Computed values

| Crystal | Space group | Method | Remark | Result | expt. |
|---|---|---|---|---|---|
| alpha-B₆O | - | vdW-DF-cx | - | V/N 7 Å^3/atom | volume = 7.34 Å³/atom (diffraction) |
| Mg3Sb2 | P-3m1 | r²SCAN+D4 | - | enthalpy of formation -0.5 eV/atom | formation enthalpy = -0.6221 eV/atom |
| δ-NaAsSe₂ | - | DFT (LDA) | - | V/N 24 Å^3/atom | volume = 26.13 Å³/atom (diffraction) |
| tetragonal NaBH₄ | P4₂/nmc, tetragonal | r²SCAN+D4 | - | unit-cell edge length a 4.276 Å; cell length c 5.790 Å | a = 4.332 Å (low-temperature tetragonal, below 190 K, X-ray diffraction) |
| PtS | P4₂/mmc, tetragonal | B3LYP | - | calculated minimum direct band gap 1.91 eV | optical gap = 0.8 eV (tetragonal, B17, polycrystal) |
| TiCoSn | F-43m | vdW-DF-cx | - | V/N 17 Å^3/atom | volume = 17.97 Å³/atom (diffraction) |
| chalcopyrite CdSnAs₂ | - | BLYP | - | second-order elastic constant C33 57.3 GPa; second-order elastic constant C44 28.8 GPa; second-order elastic constant C66 27.8 GPa | - |
| WTe₂ | Pmn2₁, orthorhombic | DFT-PBE | - | local spin moment on W 0.00 μ_B | - |
| RbTi₂(PO₄)₃ | R-3c, rhombohedral | DFT-PBE | - | bulk elastic modulus 115 GPa | bulk modulus = 104 GPa (R-3c, single crystal, high-pressure single-crystal XRD) |
| rock-salt KBr | Fm-3m, cubic | AM05 | - | V/N 37 Å^3/atom | volume = 35.69 Å³/atom (diffraction) |
| YNi₂B₂C | I4/mmm, tetragonal | vdW-DF-cx | - | second-order elastic constant C33 280 GPa; second-order elastic constant C44 63.2 GPa; second-order elastic constant C66 136 GPa | C33 = 261 GPa (single crystal, 300 K, resonant ultrasound spectroscopy), C44 = 67 GPa (300 K, time of flight), C66 = 140 GPa (77 K, ultrasonic phase method) |
| cattierite (CoS₂) | - | PBE0 | - | second-order elastic constant C33 98.9 GPa; second-order elastic constant C44 61.1 GPa; second-order elastic constant C66 97.4 GPa | - |
| In4(P2S6)3 | P21/c | r²SCAN+D3 | - | V/N 22 Å^3/atom | volume = 22.39 Å³/atom (diffraction) |
| YCrO4 | I41/amd | vdW-DF2 | - | magnetic moment 0.2 μ_B/atom | - |
| hexagonal FeGe | P6/mmm, hexagonal | DFT-r2SCAN | - | unit-cell edge length a 4.993 Å; cell length c 4.088 Å | a = 4.998, c = 4.051 Å (single crystal, 293 K, single-crystal X-ray diffraction) |
| pyrochlore Y2Ti2O7 | Fd-3m | BEEF-vdW | without LO-TO splitting | highest Γ-point phonon frequency 746 1/cm | - |